At the DFT (PBEsol) level, C15 CaAl2 shows a calculated density of 2.490 g cm⁻³, an average nearest-neighbour interatomic distance of 2.971 Å, a lattice constant a of 7.946 Å and an average Ca-site bond length (16 nearest neighbors) of 3.331 Å. When it is measured, the density is 2.405 g/cm³ (X-ray density) and a = 8.038 Å (Cu2Mg type). According to PBE+D3(BJ), ScNbP2Cl2 (P-6m2) has a calculated density of 3.977 g cm⁻³, an average nearest-neighbour interatomic distance of 2.599 Å, a lattice constant a of 3.112 Å, a unit-cell edge length c of 13.47 Å and an average P-site bond length (9 nearest neighbors) of 2.966 Å. According to rev-vdW-DF2, monoclinic Sn4SSe2Te (Pm) has a calculated density of 5.878 g cm⁻³, an average nearest-neighbour interatomic distance of 2.775 Å, a lattice constant a of 4.573 Å, a cell length b of 4.215 Å, a unit-cell edge length c of 11.61 Å and a conventional unit-cell parameter β of 90.13 degrees. According to DFT (PBEsol), stannite Cu2HgSnSe4 (I-42m) has a calculated density of 6.557 g cm⁻³, an average nearest-neighbour interatomic distance of 2.449 Å, a lattice constant a of 5.816 Å, a unit-cell edge length c of 11.41 Å and an average Hg-site bond length (4 nearest neighbors) of 2.662 Å. As measured, it has a density of 6.45 g/cm³ (tetragonal) and a = 5.829, c = 11.418 Å (tetragonal, XRD). At the DFT (PBEsol) level, GaAl4Sb5 (Imm2) shows a calculated density of 4.473 g cm⁻³, an average nearest-neighbour interatomic distance of 2.662 Å, a lattice constant a of 4.360 Å, a cell length b of 21.77 Å, a unit-cell edge length c of 6.151 Å and an average Sb-site bond length (4 nearest neighbors) of 2.667 Å. According to DFT (PBE), Ti (Fm-3m) has a calculated density of 4.595 g cm⁻³, an average nearest-neighbour interatomic distance of 2.903 Å, a lattice constant a of 4.105 Å and an average Ti-site bond length (12 nearest neighbors) of 2.903 Å. As measured, Ti (fcc, Fm-3m) has a = 4.02 Å (film, nanostructure, nanocrystalline, initial growth stage, ion-beam sputtered). As measured, Ti (phase not stated) has a density of 4.51 g/cm³ (one of several solid forms). At the DFT (PBE) level, orthorhombic Sr2SCl2 (Ibam) shows a calculated density of 2.722 g cm⁻³, an average nearest-neighbour interatomic distance of 2.884 Å, a lattice constant a of 7.730 Å, a cell length b of 10.88 Å, a unit-cell edge length c of 8.068 Å and an average Cl-site bond length (3 nearest neighbors) of 2.965 Å. At the DFT (PBE) level, rock-salt niobium nitride shows a calculated density of 8.215 g cm⁻³, an average nearest-neighbour interatomic distance of 2.211 Å, a lattice constant a of 4.422 Å and an average Nb-site bond length (6 nearest neighbors) of 2.211 Å. When it is measured, the density is 8.4 g/cm³ (fcc, 298 K) and a = 4.41 Å (NaCl type (B1)). At the DFT (PBEsol) level, rhombohedral GaAlO3 (R-3c) shows a calculated density of 5.207 g cm⁻³, an average nearest-neighbour interatomic distance of 1.843 Å, a lattice constant a of 4.952 Å, a unit-cell edge length c of 13.04 Å and an average Ga-site bond length (3 nearest neighbors) of 1.827 Å. At the DFT (PBEsol) level, tetragonal TaCuAl2 (I4/mmm) shows a calculated density of 8.184 g cm⁻³, an average nearest-neighbour interatomic distance of 2.672 Å, a lattice constant a of 3.778 Å, a unit-cell edge length c of 8.485 Å and an average Cu-site bond length (12 nearest neighbors) of 2.784 Å. At the DFT (PBEsol) level, InScN2 (P3m1) shows a calculated density of 6.598 g cm⁻³, an average nearest-neighbour interatomic distance of 2.263 Å, a lattice constant a of 3.236 Å, a unit-cell edge length c of 15.63 Å and an average In-site bond length (6 nearest neighbors) of 2.311 Å. At the DFT (PBE) level, rhombohedral Mg2Hg3S4Se (R3m) shows a calculated density of 5.452 g cm⁻³, an average nearest-neighbour interatomic distance of 2.534 Å, a lattice constant a of 4.211 Å, a unit-cell edge length c of 51.02 Å and an average Hg-site bond length (4 nearest neighbors) of 2.599 Å. At the DFT (PBE) level, cubic SrRuSe3 (Pm-3m) shows a calculated density of 5.724 g cm⁻³, an average nearest-neighbour interatomic distance of 2.696 Å, a lattice constant a of 4.980 Å and an average Se-site bond length (2 nearest neighbors) of 2.490 Å. According to DFT (PBEsol), rhombohedral InAlSe3 (R32) has a calculated density of 5.497 g cm⁻³, an average nearest-neighbour interatomic distance of 2.589 Å, a lattice constant a of 6.667 Å, a unit-cell edge length c of 17.84 Å and an average distance from the Se site to the atoms in its nearest-neighbour shell of 2.608 Å. At the r2SCAN meta-GGA level, trigonal W2MoSe9 (P-3m1) shows a calculated density of 5.463 g cm⁻³, an average nearest-neighbour interatomic distance of 2.446 Å, a lattice constant a of 6.946 Å, a unit-cell edge length c of 8.542 Å and an average Se-site bond length (2 nearest neighbors) of 2.459 Å. According to r²SCAN+D3(BJ), hexagonal BiTaC2 (P6_3mc) has a calculated density of 9.002 g cm⁻³, an average nearest-neighbour interatomic distance of 2.116 Å, a lattice constant a of 3.456 Å, a unit-cell edge length c of 14.76 Å and an average Ta-site bond length (4 nearest neighbors) of 2.056 Å. According to DFT (PBEsol), pyrite-type PdS2 (Pa-3) has a calculated density of 5.641 g cm⁻³, an average nearest-neighbour interatomic distance of 2.194 Å, a lattice constant a of 5.856 Å and an average S-site bond length (4 nearest neighbors) of 2.374 Å. When PdS2 (orthorhombic, Pbca) is measured, the density is 4.71 g/cm³. At the DFT (PBE) level, wurtzite AlP (P63mc) shows a calculated density of 2.304 g cm⁻³, an average nearest-neighbour interatomic distance of 2.382 Å, a lattice constant a of 3.888 Å, a unit-cell edge length c of 6.382 Å and an average Al-site bond length (4 nearest neighbors) of 2.385 Å. Experiment gives AlP (zincblende, F-43m) a density of 2.424 g/cm³ (calculated from crystal structure). According to PBE+D3(BJ), trigonal Ti3Se4Te2 (P-3m1) has a calculated density of 6.037 g cm⁻³, an average nearest-neighbour interatomic distance of 2.611 Å, a lattice constant a of 3.539 Å, a unit-cell edge length c of 18.12 Å and an average Ti-site bond length (6 nearest neighbors) of 2.612 Å. According to DFT (PBEsol), YAl2Ge2 (P-3m1) has a calculated density of 4.688 g cm⁻³, an average nearest-neighbour interatomic distance of 2.620 Å, a lattice constant a of 4.243 Å, a unit-cell edge length c of 6.545 Å and an average Y-site bond length (6 nearest neighbors) of 2.965 Å. Experimentally, it has a = 4.205, c = 6.699 Å (diffraction). According to r2SCAN meta-GGA, tetragonal BaPbHf2O6 (P4/mmm) has a calculated density of 9.232 g cm⁻³, an average nearest-neighbour interatomic distance of 2.244 Å, a lattice constant a of 4.156 Å, a unit-cell edge length c of 8.306 Å and an average Hf-site bond length (6 nearest neighbors) of 2.077 Å. At the DFT (PBEsol) level, tetragonal Rh2Cu (I4/mcm) shows a calculated density of 11.16 g cm⁻³, an average nearest-neighbour interatomic distance of 2.421 Å, a lattice constant a of 5.961 Å, a unit-cell edge length c of 4.512 Å and an average Rh-site bond length (5 nearest neighbors) of 2.532 Å. At the DFT (PBEsol) level, orthorhombic Pb2HfTiO6 (Imm2) shows a calculated density of 9.330 g cm⁻³, an average nearest-neighbour interatomic distance of 2.041 Å, a lattice constant a of 5.694 Å, a cell length b of 8.003 Å, a unit-cell edge length c of 5.755 Å and an average Hf-site bond length (6 nearest neighbors) of 2.074 Å. According to DFT (PBEsol), orthorhombic magnesium silicon nitride (Pna2_1) has a calculated density of 3.132 g cm⁻³, an average nearest-neighbour interatomic distance of 1.827 Å, a lattice constant a of 5.277 Å, a cell length b of 6.470 Å, a unit-cell edge length c of 4.994 Å and an average Mg-site bond length (4 nearest neighbors) of 2.092 Å. Experiment gives it a density of 3.12 g/cm³ (X-ray density, X-ray powder diffraction) and a = 5.282, b = 6.459, c = 4.986 Å (293 K, powder XRD, on the paper's own axes). At the DFT (PBE) level, α-GaHO2 (Pnma) shows a calculated density of 4.986 g cm⁻³, an average nearest-neighbour interatomic distance of 1.407 Å, a lattice constant a of 9.948 Å, a cell length b of 3.015 Å, a unit-cell edge length c of 4.562 Å and an average Ga-site bond length (6 nearest neighbors) of 2.025 Å. In the lab, it shows a density of 5.23 g/cm³ (orthorhombic, 298 K) and a = 9.779, b = 2.966, c = 4.516 Å (diffraction, on the paper's own axes). At the DFT (PBE) level, orthorhombic Ni6InBi (Pmm2) shows a calculated density of 10.33 g cm⁻³, an average nearest-neighbour interatomic distance of 2.562 Å, a lattice constant a of 4.291 Å, a cell length b of 5.386 Å, a unit-cell edge length c of 4.700 Å and an average In-site bond length (12 nearest neighbors) of 2.692 Å. At the DFT (PBE) level, NaCl-type tin monosulfide shows a calculated density of 5.020 g cm⁻³, an average nearest-neighbour interatomic distance of 2.921 Å, a lattice constant a of 5.843 Å and an average Sn-site bond length (6 nearest neighbors) of 2.921 Å. When it is measured, a = 5.8 Å (diffraction). When SnS (herzenbergite, Pnma) is measured, the density is 5.197 g/cm³ (calculated from cell, X-ray). According to DFT (PBEsol), half-Heusler MgCuBi (F-43m) has a calculated density of 7.748 g cm⁻³, an average nearest-neighbour interatomic distance of 2.744 Å, a lattice constant a of 6.337 Å and an average Bi-site bond length (4 nearest neighbors) of 2.744 Å. Experimentally, it has a = 6.26 Å. According to DFT (PBE), rhombohedral ScBiFe2O6 (R3) ((0001)-layered antiferromagnetic order) has a calculated density of 6.436 g cm⁻³ and an average nearest-neighbour interatomic distance of 2.015 Å. At the DFT (PBE) level, triclinic Pb4AsTe2Br (P1) (Cm-ordered) shows a calculated density of 7.614 g cm⁻³ and an average nearest-neighbour interatomic distance of 3.086 Å. According to DFT (PBEsol), rhombohedral Pt3TeO6 (R3) has a calculated density of 10.34 g cm⁻³, an average nearest-neighbour interatomic distance of 2.026 Å, a lattice constant a of 5.094 Å, a unit-cell edge length c of 17.34 Å and an average Pt-site bond length (6 nearest neighbors) of 2.199 Å. According to DFT (PBE), orthorhombic CaSrSn2O6 (Pmm2) has a calculated density of 5.546 g cm⁻³, an average nearest-neighbour interatomic distance of 2.156 Å, a lattice constant a of 4.090 Å, a cell length b of 8.170 Å, a unit-cell edge length c of 4.132 Å and an average Sn-site bond length (6 nearest neighbors) of 2.057 Å.